Ba2N2Br (space group C2/c, monoclinic), uniaxially strained by -0.8% along [100] by PBEsol (remark: without LO-TO splitting) → highest-frequency Γ mode without LO–TO splitting 1312 cm-1
MgZn2S2Se (space group P3m1, trigonal), (0001)-plane biaxial strain: -1% by PBEsol → lowest q = 0 optical phonon frequency ν_opt (minus sign if imaginary) 48.26 cm-1, κ_l,avg (300 K) 13.12 W m-1 K-1, κ_L (⊥ c, 300 K) 14.58 W m-1 K-1, c-axis κ_lat at 300 K 10.21 W m-1 K-1, isotropic average of the lattice thermal conductivity tensor at 300 K in the absence of isotopic disorder 13.80 W m-1 K-1
Ca2SiO4 (space group P21/m, monoclinic) by r2SCAN+D3(BJ)-ATM → formation energy from the elements -3.34 eV atom⁻¹; vs measured: Ca2SiO4 (phase not stated): formation enthalpy -2307.5 kJ/mol, or -3.4165 eV/atom (single crystal, 298 K)
Ag2GeS3 (space group Cc, monoclinic), (010)-plane biaxial strain: -0.5% by PBEsol → lowest q = 0 optical phonon frequency ν_opt (minus sign if imaginary) 22.55 cm-1
D022 VPt3 (space group I4/mmm, tetragonal), uniaxially strained by +1.5% along [110], zero transverse strain by PET-OMat-S (machine-learned potential) (remark: without LO-TO splitting) → highest-frequency Γ mode without LO–TO splitting 168 cm-1
Bi2ScAlO6 (space group R3), +1.5% biaxial strain in the (0001) plane by r²SCAN → a-axis lattice constant 5.646 Å, unit cell dimension c 13.84 Å, ρ_calc 7.637 g cm⁻³, nearest-neighbor distance averaged over all atoms 2.016 Å, minimum distance from Al to its nearest neighbors 1.905 Å, first-shell Al bond distance (max.) 1.994 Å
KRbZrClI3Br2 (space group P1, triclinic) by PET-OMat-S (machine-learned potential) → K_0 4 GPa
ZnPbF6 (space group R-3, rhombohedral), uniaxially strained by +2% along [1-100] by HSE06 → mean atomic volume 15.4 Å³ per atom; vs measured: unstrained ZnPbF6 (R-3): volume 13.86 Å³/atom (diffraction)
K2TeSOF4 (space group Cm) by DD-RSH-CAM+SOC → calculated E_g (direct) 6.258 eV
Ga3AlPAs3 (space group R3m), at 6 GPa by MACE-MPA-0 (machine-learned potential) → lowest q = 0 optical phonon frequency ν_opt (minus sign if imaginary) 48.82 cm-1
LaCuSb (space group P63/mmc, hexagonal) by r²SCAN → calculated E_g 0.00 eV
BaCaLi2P2 (space group P-3m1) by PBEsol → harmonic mean of the directional hole effective masses 0.220 mₑ, G_H 35.58 GPa, modulus of elasticity (Hill average) 85.65 GPa, c11 102.9 GPa, c12 21.50 GPa
ZrTi4C5 (space group I4/m, tetragonal) by PET-OMAD-S (machine-learned potential) → mean atomic volume 10.5 Å³ per atom
Nb4AuAlC2 (space group P-6m2) by vdW-DF3-opt2 (remark: doubtful: it includes the strain energy of another functional's geometry) → formation energy from the elements -0.53 eV atom⁻¹
MgO, uniaxially strained by +1% along [001] by GW (G0W0 from HSE06) → calculated E_g (direct) 8.101 eV; vs measured: unstrained MgO (Fm-3m): band gap 7.7 eV (direct, optical)
CaYPt4Zn2 (space group P-6m2, hexagonal) by HSE12s → mean atomic volume 19.1 Å³ per atom
NbTa2W3 (space group P2/m, monoclinic) by MACE-MPA-0 (machine-learned potential) → formation energy from the elements -0.06 eV atom⁻¹
orthorhombic PtSi (space group Pnma), +3% biaxial strain in the (100) plane, other dimensions held by PBEsol → nearest-neighbor distance averaged over all atoms 2.429 Å, minimum distance from Pt to its nearest neighbors 2.429 Å, first-shell Pt bond distance (max.) 3.009 Å
LuScSe2O6F2 (space group Pm, monoclinic) by mTASK (remark: doubtful) → harmonic mean of the directional hole effective masses 2.236 mₑ
Rb2ScO6Cl (space group Fm-3m, cubic) by HSE06 → formation energy from the elements -0.75 eV atom⁻¹
ZrGeO4 (space group Cmmm), +1.6% biaxial strain in the (010) plane by rigid-ion Morse (force field) → ΔE vs. the undeformed cell 12.54 meV per atom, mean in-plane stress (negative in compression) 10.93 GPa
Na2MgSnSe4 (space group I-4, tetragonal), at p = 1 GPa by PET-OMAD-S (machine-learned potential) (remark: doubtful: it relaxed to a cell whose proportions differ from the given one's by over 8%) → mean atomic volume 27.1 Å³ per atom
W2SeS2Te (space group P1, triclinic) by HISS → calculated E_g 1.38 eV
Sr2Mg2CdAgSn4 (space group C222, orthorhombic) by LDA → mean atomic volume 25.7 Å³ per atom